Simulation summary

## BSe (space group #194)
DFT (r2SCAN) results
remark: doubtful: it includes the strain energy of another functional's geometry
relative energy E$_{rel}$ (reference: R$\bar{3}$m structure): 1311 meV/atom

## tantalum nickel silicide (Ta$_{2}$NiSi$_{3}$) (space group #69)
vdW-DF2 results
E$_{form}$: 0.11 eV per atom

## yttrium tin carbide (Y$_{2}$SnC) (space group #194)
DFT (r2SCAN) results
E$_{form}$: -0.72 eV per atom

## C$_{22}$F$_{14}$ (space group #14), under biaxial strain of -2% in the (010) plane
r2SCAN+rVV10 results
directional harmonic mean hole mass ⟨1/m$_{h}$*⟩⁻¹: 2.013 m0

## intermetallic Mg$_{5}$Ag$_{6}$Cd (space group #71)
hybrid DFT (HSE06) results
cell volume per atom: 18.5 Å3/atom

## gadolinium silicide (Gd$_{3}$Si$_{2}$) (space group #127)
DFT-PBEsol results
remark: without LO-TO splitting
highest Γ-point phonon frequency: 354 cm-1

## calcium palladium ruthenium germanide (CaPdRuGe$_{2}$) (space group #119)
MACE-MPA-0 (machine-learned potential) results
cell volume per atom: 18.7 Å3/atom

## 36H-SiC, under biaxial strain of -2.25% in the (0001) plane
MEAM (force field) results
cell volume per atom: 10.0 Å3/atom
observed: unstrained SiC (P3m1): volume 10.33 Å³/atom (diffraction)

## Co2FeSi (space group Fm-3m), +1.8% shear strain between [001] and [110]
PBEsol+SOC results
largest on-site spin moment: 2.667 μ_B
maximum absolute local orbital moment: 0.067 μ_B
observed: unstrained Co2FeSi (L2_1 full Heusler, Fm-3m): ordered moment 2.6 μB (for Fe, 300 K, XMCD at L2)

## CdZnGe2As4 (space group I-4), +1.6% uniaxial strain along [001]
DFT (r2SCAN) results
cell volume per atom: 24.1 Å3/atom

## beta-cristobalite SiO$_{2}$ (space group #122), under biaxial strain of +2.4% in the (100) plane, other dimensions fixed
hybrid DFT (HSE06) results
effective mass of electrons: 0.57 m0
observed: SiO2 (amorphous): electron mass 0.5 m_e (film, tunnelling effective mass, thermally grown thin oxide, Fowler-Nordheim tunnelling)

## GaIn$_{3}$Se$_{3}$S (space group #8), under biaxial strain of -2% in the (100) plane
DFT (LDA) results
directional harmonic mean hole mass ⟨1/m$_{h}$*⟩⁻¹: 0.275 m0

## strontium calcium selenide (Sr$_{3}$CaSe$_{4}$) (space group #221)
DFT-PBEsol results
cell volume per atom: 28.8 Å3/atom

## CS$_{2}$ (space group #136), under biaxial strain of +2.25% in the (001) plane
vdW-DF results
remark: doubtful
effective mass of electrons: 1.72 m0

## Ba2AuIn7 (space group P-4m2)
DFT (r2SCAN) results
cell volume per atom: 29.3 Å3/atom

## TeBiCl (space group #156)
r2SCAN+D3(BJ) results
E$_{form}$: -0.70 eV per atom
observed: TeBiCl (P63mc): formation enthalpy -165 kJ/mol (give or take 0.023, at 298 K, from vapour pressures)